DFT results

- indium nitride, +3% equibiaxial strain in (0001): MACE-MPA-0 (machine-learned potential) atomic volume 17 Å³ per atom [observed: unstrained InN (P63mc): volume 15.39 Å³/atom (diffraction)]